Mg2CdZnO4 in P3m1, No. 156 (external pressure of 6 GPa) was studied in PBE+U, where its calculated smallest direct gap equals 1.052 eV. Within PBE+U, BaSmNi2O5 in P4/mmm, No. 123 is found to have an atomic volume of 13.2 Å3/atom. Within PET-OMat-S (machine-learned potential), ordered CdTe0.5S0.5 in P-4m2, No. 115 is found to have an atomic volume of 31.0 Å3/atom. Ge2NPO in Cc, No. 9 ((001) biaxial strain, ε = +3.6%) was studied in GGA-PBEsol, where its lattice parameter along the a axis equals 9.836 Å, its lattice parameter b equals 6.421 Å, its unit-cell parameter c equals 5.567 Å, its crystallographic density D_x equals 3.923 g/cc, its average nearest-neighbor distance ⟨d_NN⟩ equals 1.912 Å and its shortest P–neighbor distance in the first coordination shell equals 2.295 Å. Within optB88-vdW, Ca2CdSnH8 in P4mm, No. 99 is found to have a density of electronic states g(E) within roughly 0.4 eV on either side of the Fermi level of 0.049 states/eV per atom. Hf2ZrTiO8 in Pm, No. 6 ((010) biaxial strain, ε = +1.5%) was studied in GGA-PBEsol, where its atomic volume equals 11.2 Å3/atom. Within GFN1-xTB (tight binding), ordered Ge0.75Sn0.25 in R3m, No. 160 (+1.5% uniaxial deformation along [11-20]) is found to have an atomic volume of 26.3 Å3/atom. Within GGA-PBEsol, TiO2(B) in C2/m (+3% biaxial strain in the (001) plane) is found to have a lattice parameter along the a axis of 12.54 Å, a lattice parameter b of 3.846 Å, a unit-cell parameter c of 6.421 Å, a crystallographic density D_x of 3.592 g/cc, an average nearest-neighbor distance ⟨d_NN⟩ of 1.873 Å and a shortest Ti–neighbor distance in the first coordination shell of 1.767 Å. As measured, TiO2 (C2/m) has a = 12.197, b = 3.754, c = 6.535 Å (on the paper's own axes). As measured, unstrained TiO2 (TiO2(B), monoclinic, C2/m) has a density of 3.73 g/cm³. Ge3C in R3m was studied in GGA-PBEsol, where its atomic volume equals 17.3 Å3/atom. Within SCAN, ordered Hf0.6Zr0.4N in C2/m, No. 12 is found to have a density of electronic states g(E) within roughly 0.2 eV on either side of the Fermi level of 0.319 states/eV per atom. Within PET-OMat-S (machine-learned potential), TaZr3N4 in R-3m is found to have an E_form of -1.60 eV atom⁻¹. Within GGA-PBE, ScFe4Al8 in I4/mmm is found to have an E_form of -0.42 eV atom⁻¹. W3VSSe7 in P3m1 was studied in PET-OMat-S (machine-learned potential) (remark: doubtful: it includes the strain energy of another functional's geometry), where its E_form equals -0.59 eV atom⁻¹. Within GGA-PBEsol, L10 FeNi ((001) biaxial strain, ε = +1%) is found to have a lattice strain Δd/d_0 of the (001) planes of -0.973 %. Within GGA-PBEsol, Pd3PtGe2Si2 in Pm, No. 6 (+0.5% uniaxial deformation along [100]) is found to have a density of electronic states g(E) within roughly 0.2 eV on either side of the Fermi level of 0.259 states/eV per atom, a strain-induced change in total energy of 0.120 meV atom⁻¹ and an applied uniaxial stress (σ > 0 for tension) of 0.481 GPa. ordered NiGe0.5Si0.5 in P2_1/m, No. 11 was studied in LDA, where its atomic volume equals 12.1 Å3/atom. SrTiO3 in Amm2, No. 38 was studied in GGA-PBEsol (remark: without LO-TO splitting), where its maximum zone-center phonon frequency (no LO-TO splitting) equals 544 cm-1. As measured, SrTiO3 (cubic perovskite, Pm-3m) has a highest zone-centre phonon of 544 cm⁻¹ (single crystal, 300 K, infrared ellipsometry). Within GGA-PBE, osbornite (TiN) is found to have an E_form of -1.69 eV atom⁻¹. Measurements on TiN (Fm-3m) find a formation enthalpy of -336 kJ/mol, or -1.74 eV/atom (NaCl type, 298 K). Within Stillinger-Weber (force field), Zn4S2SeTe in P3m1, No. 156 (+1.5% uniaxial deformation along [0001]) is found to have a strain-induced change in total energy of 1.532 meV atom⁻¹ and an applied uniaxial stress (σ > 0 for tension) of 1.418 GPa. An atomically thin sheet of CdSMoO6 was studied in r2SCAN+rVV10, where its EA equals 5.83 eV. Within GGA-PBE, Pt2Al3 in P-3m1 (-0.8% biaxial strain in the (0001) plane) is found to have a density of electronic states g(E) within roughly 0.2 eV on either side of the Fermi level of 0.170 states/eV per atom. TiMoCo2 in Cmmm, No. 65 was studied in LDA, where its density of electronic states g(E) within roughly 0.2 eV on either side of the Fermi level equals 1.024 states/eV per atom and its average band velocity magnitude at E_F equals 3.451 10⁵ m/s. Within PBEsol+D3, an atomically thin sheet of GaSe is found to have an IP of 5.88 eV. Within GGA-PBEsol, KLaHf2O6 in I-42m, No. 121 (+3% uniaxial deformation along [001]) is found to have a calculated smallest direct gap of 4.117 eV. Within MACE-MPA-0 (machine-learned potential), Y2TaNbO8 in C2, No. 5 ((100) biaxial strain, ε = -1.5%) is found to have an atomic volume of 12.5 Å3/atom. IrPdGe2 in Pmc21 was studied in PET-OMAD-S (machine-learned potential), where its atomic volume equals 15.6 Å3/atom. Within PBE+D3(BJ), NbW3Se8 in Imm2, No. 44 ((010) biaxial strain, ε = -1%) is found to have a d_max from Se to its first coordination shell of 2.575 Å and a lattice strain Δd/d_0 of the (010) planes of 0.362 %. Within WC, Hf3TiN4 in Pm-3m (+2.4% uniaxial strain along [111], other dimensions held) is found to have a calculated energy band gap of 0.00 eV. Within rev-vdW-DF2, WTaTe4 in P-6m2, No. 187 ((0001) biaxial strain, ε = +3%) is found to have an atomic volume of 27.3 Å3/atom. ScAlPAs in Pmm2, No. 25 was studied in GGA-PBEsol (remark: without LO-TO splitting), where its maximum zone-center phonon frequency (no LO-TO splitting) equals 366 cm-1. CdZnS2 in P3m1 (-0.75% uniaxial strain along [1-100]) was studied in GLLB-SC, where its CBM effective mass equals 0.18 mₑ. Within SCAN, LuVCd in Fmm2, No. 42 (remark: doubtful: it includes the strain energy of another functional's geometry) is found to have an E_form of -0.07 eV atom⁻¹.